Computed values

HISS run on Th4Si3GeSe4 [C2/m] finished: density of states within about 0.4 eV of the Fermi level = 0.111 states/eV per atom
DFT (LDA) run on YTaN2O [Fmm2] finished: formation energy = -2.26 eV per atom
SevenNet-l3i5 (machine-learned potential) run on La2Y3Ta2O12 [C2/m] finished: formation energy = -3.30 eV per atom
PET-OMat-S (machine-learned potential) run on TiZrMoIr [F-43m] (remark: without LO-TO splitting) finished: highest zone-center phonon frequency = 238 cm⁻¹
HSEsol+SOC run on TiW2C2 [Immm], on the lattice of TiNb2C2 finished: density of states within about 0.2 eV of the Fermi level = 0.362 states/eV per atom
DFT-PBEsol run on Mg3PbSe4 [I-42m] finished: static dielectric constant = 9.0
DFT-PBEsol run on Rb2KAu3Bi2 [R-3m], at 2 GPa (remark: doubtful) finished: mean electronic relative permittivity = 13.86, long-wavelength refractive index (mean over directions) = 3.723
DFT-PBEsol run on T-YNbO4, +0.8% biaxial strain in the (001) plane (remark: without LO-TO splitting) finished: highest zone-center phonon frequency = 779 cm⁻¹ [lab value: unstrained YNbO4 (M fergusonite (monoclinic), C2/c): highest zone-centre phonon 815 cm⁻¹ (powder, Raman-active modes only, Raman spectroscopy)]
HISS run on TiO [P-62m] finished: lowest optical phonon at the zone centre (negative if imaginary) = 263.7 cm⁻¹
r²SCAN+rVV10 run on stannite Cu2MnSnS4 [I-42m], +1.5% biaxial strain in the (110) plane finished: net magnetic moment = 0.62 μB per atom [lab value: unstrained Cu2MnSnS4 (I-42m): saturation moment per atom 0.5875 μB (in a saturating field, 1.4 K, vibrating-sample magnetometry)]
MACE-MPA-0 (machine-learned potential) run on InAlPSb [R3m] finished: volume = 27.9 Å³ per atom
HSE12 run on TiNb4 [R-3m] finished: density of states within about 0.2 eV of the Fermi level = 0.914 states/eV per atom